Simulation summary

## Ge4 K2 O9 [P63/m]
G0W0 with the Bethe-Salpeter equation (from r²SCAN) results
energy of the lowest-lying direct excitonic state at the G₀W₀+BSE level: 5.51 eV
computed electron–hole binding energy counted in the optical gap E_opt: 0.62 eV

## Al1 Fe3 O6 [Pna21]
DFT-HSE06 results
magnetization M: 0.0 Bohr magnetons per atom

## Cu1 Li1 Te2 [Cmc21], non-spin-polarized
r²SCAN+rVV10 results
average volume per atom: 24 Å³/atom

## rocksalt silver monochloride [Fm-3m]
DFT-r2SCAN results
average volume per atom: 21 Å³/atom
expt.: volume = 21.33 Å³/atom (diffraction)

## F5 Na3 O1 Ti1 [P21]
DFT-r2SCAN results
formation energy from the elements: -3.2 eV atom⁻¹

## magnesium difluoride (MgF2) [C2/m]
DFT-HSE06 results
magnetization M: 0.0 Bohr magnetons per atom

## Gd2 N1 O4 U1 [R3m]
DFT-r2SCAN results
remark: the magnetic order is undecided
maximum local moment m_max: 6.84 Bohr magnetons
magnetisation μ_0M: 0.00 T
min(E_non-FM) − E_FM: -10 meV per magnetic atom

## Mn6 P4 Zr1 [P-6m2]
DFT-PBE results
magnetization M: 0.7 Bohr magnetons per atom

## luzonite Cu3AsS4
DFT-r2SCAN results
average volume per atom: 18 Å³/atom
expt.: Cu3AsS4 (Pmn21): volume = 18.46 Å³/atom (diffraction)

## OsSi2 [Cmce]
DFT-r2SCAN results
density: 9.66 g/cm^3
energy relative to the most stable decomposition products: -105 meV atom⁻¹
atomization energy per atom: 6.30 eV atom⁻¹
expt.: density = 9.66 g/cm³ (orthorhombic, X-ray density, X-ray diffraction)

## Bi1 O6 Pd3 [Cmmm]
r²SCAN+rVV10 results
density: 8.45 g/cm^3
energy relative to the most stable decomposition products: 40 meV atom⁻¹
atomization energy per atom: 4.06 eV atom⁻¹
D(E_F): 0.24 per eV per atom

## ScAu2Al [Fm-3m]
DFT-PBE results
computed electronic band gap: 0.0 eV
expt.: band gap = 0 eV (a metal, no gap)